Crystal	Space group	Case	Theory	Remark	Result	measured
CoMn$_3$	-	(0001) film, approximately 8 Å thick, with Ir on the outermost Co sites	v2-sregTM	-	computed E$_g$ 0.00 eV	-
IrTiSc	P$\bar{6}$2m	-	PBEsol+DMFT	-	long-time d-shell moment in the paramagnet (maximum over sites) 0.198 μ_B; largest unscreened (instantaneous) d-shell local moment 1.622 μ_B; effective mass enhancement 1.103	-
L12 Ir$_3$Hf	-	-	DFT (PBEsol)	-	bulk elastic modulus 306 GPa	bulk modulus = 297.9 GPa (sound velocity)
Sn$_4$Au$_3$Ba$_2$As	P$\bar{4}$m2	neutral vacant tin site (Va$_{Sn}$) (site 2 of 3), 30-site supercell	DFT (r2SCAN)	-	average nearest-neighbor outward relaxation at the defect site 0.134 angstrom; largest displacement of a host atom 0.156 angstrom	-
GeSi$_{12}$C$_3$	Cm	-	hybrid DFT (HSE06)	-	mean density of states in a window of roughly ±0.4 eV centred on E$_F$ 0.084 states/eV per atom	-
CuIrGeS4	Imma	Si substituting for Ge, 1 in 4	DFT (r2SCAN)	-	lattice constant a 6.952 angstrom; lattice constant b 7.098 angstrom; c-axis length 9.760 angstrom; ⟨d⟩ from the doped site to its 6 NNs 2.339 angstrom; change in average atomic volume -1.125 %	-
MnPt	P4/mmm	-	DFT (PBEsol)	-	mean density of states in a window of roughly ±0.4 eV centred on E$_F$ 0.652 states/eV per atom; largest local spin magnetic moment μ$_{spin}$ 3.498 μ_B	ordered moment = 4.3 μB (tetragonal, for Mn, 290 K)
Y2MnPt3Si4	P-4m2	Ni substituting for Mn, 1 in 4	hybrid DFT (HSE06)	-	mean density of states in a window of roughly ±0.4 eV centred on E$_F$ 0.309 states/eV per atom; spin polarisation in the vicinity of the Fermi level -0.74 %; total magnetic moment per cell 12.3 μ_B; largest local spin magnetic moment μ$_{spin}$ 4.040 μ_B	-
CuPdPtHf	I$\bar{4}$m2	neutral copper-on-platinum antisite defect (Cu$_{Pt}$), 32-site supercell	hybrid DFT (HSE06)	-	mean density of states in a window of roughly ±0.4 eV centred on E$_F$ 0.296 states/eV per atom	-
Al$_2$InZn$_2$	I4/mmm	-	BEEF-vdW	-	bulk elastic modulus 52 GPa	-
TaMo2S6	Cm	-	rVV10	-	mean atomic volume 18.9 Å3/atom	-
Mg3Cd5S6Se2	Cm	neutral Li interstitial, 32-atom cell, from the pure elements	DFT (PBEsol)	-	E$_{form}$ 0.21 eV	-
Sn$_2$S$_3$Se	C2/m	sheet, layer count 1	r2SCAN+D3(BJ)	-	ionization energy 6.58 eV	-
GaInNAs(110)	Pmc2$_1$	6.6 Å thin film	DFT (LDA)	-	computed E$_g$ 0.93 eV	-
GdSr$_2$O$_4$(100)	Pbam	6.1 Å thin film	DFT (PBEsol)	-	mean density of states in a window of roughly ±0.2 eV centred on E$_F$ 0.541 states/eV per atom; spin polarisation in the vicinity of the Fermi level 99.94 %; largest local spin magnetic moment μ$_{spin}$ 6.624 μ_B	-
Bi$_2$BaO$_6$(11$\bar{2}$0)	P$\bar{3}$1m	8.4 Å thin film	N12-SX	-	computed E$_g$ 2.72 eV	bulk Bi2BaO6 (PbSb2O6 type, P-31m): band gap = 1.93 eV
FeLiSiO$_4$	Pc	nickel substitutional on lithium (Ni$_{Li}$), 1 in every 4 substituted	hybrid DFT (HSE06)	-	computed largest E$_g$ near the Fermi energy 1.798 eV; computed energy separation between the highest filled and lowest empty states 1.798 eV; total magnetic moment per cell 21 μ_B; largest local spin magnetic moment μ$_{spin}$ 4.014 μ_B	-
rhombohedral Sb	R-3m	-	DFT (PBEsol)	doubtful	mean density of states in a window of roughly ±0.4 eV centred on E$_F$ 0.185 states/eV per atom	-
TlCO2H	-	(001) film, about 9 Å thick	optB88-vdW	-	electron affinity χ 3.46 eV	-
Y8Pt3PSe4	R-3m	Co substituting for Pt, 1 in 6	DFT (r2SCAN)	-	lattice constant a 8.027 angstrom; c-axis length 20.74 angstrom; ⟨d⟩ from the doped site to its 6 NNs 2.706 angstrom; change in average atomic volume -0.832 %	-
Ir2AuSi2	I4/mmm	-	DFT (PBEsol)	-	mean density of states in a window of roughly ±0.4 eV centred on E$_F$ 0.209 states/eV per atom	-
Zn$_2$LaSrSi$_2$(11$\bar{2}$0)	P$\bar{3}$m1	4.2 Å thin film	hybrid DFT (HSE06)	-	computed E$_g$ 0.00 eV	-
ReGa3	P42/mnm	-	DFT (PBEsol)	-	ΔE$_f$ -0.08 eV per atom	-
Zn$_3$CdTe$_4$(010)	Cm	4.4 Å thin film	hybrid DFT (HSE06)	-	specific surface energy 0.20 J/m^2	-
SnHf$_2$Pb$_3$O$_9$	P3m1	neutral vacant hafnium site (Va$_{Hf}$) (site 1 of 2), 30-atom cell, μ$_i$ = μ$_i$(pure element)	DFT (r2SCAN)	-	E$_{form}$ 16.41 eV	-
Ga$_2$Mn$_2$Sc$_2$C(100)	C2/m	13.0 Å thin film	hybrid DFT (HSE06)	-	total magnetic moment per atom 1.12 μ_B/atom	-
rubidium indium molybdate	P$\bar{3}$m1	fluorine substitutional on oxygen (F$_{O}$) (1-fold site), 1 in every 24 substituted	DFT (LDA)	doubtful: it includes the strain energy of another functional's geometry	ΔE$_{sub}$ 0.56 eV	-
tetragonal yttrium disilicide	-	silver substitutional on silicon (Ag$_{Si}$), doped with 25% silver	DFT (PBEsol)	-	mean density of states in a window of roughly ±0.4 eV centred on E$_F$ 0.356 states/eV per atom	-
beta-tellurium trioxide	-	palladium substitutional on tellurium (Pd$_{Te}$), 1 in every 8 substituted	DFT (r2SCAN)	-	total magnetic moment per cell 1.999 μ_B; largest local spin magnetic moment μ$_{spin}$ 0.352 μ_B	-
PtIr$_8$(101)	I4/mmm	6.9 Å thin film	hybrid DFT (HSE06)	-	mean density of states in a window of roughly ±0.2 eV centred on E$_F$ 0.886 states/eV per atom	-
CuCo$_3$NbTa	Amm2	-	DFT (r2SCAN)	-	lattice constant a 7.788 angstrom; lattice constant b 4.725 angstrom; c-axis length 8.240 angstrom	-
SnGeSi$_{14}$	P1	neutral vacant silicon site (Va$_{Si}$) (site 11 of 14), 48-atom cell, μ$_i$ = μ$_i$(pure element)	DFT (PBEsol)	doubtful	E$_{form}$ 3.19 eV	-